Calculated properties

compound & symmetry & case & theory & volume [Å³/atom] & experimental value \\
\hline
body-centered cubic Al & - & - & EAM (force field) & 16.9 & Al (Fm-3m): volume = 16.60 Å³/atom (diffraction) \\
elpasolite YLiCs$_{2}$Cl$_{6}$ & Fm-3m & at 3 gigapascals & PET-OMat-S+D3(BJ) (machine-learned potential) & 25.7 & YLiCs2Cl6 (Fm-3m) at ambient pressure: volume = 28.82 Å³/atom (diffraction) \\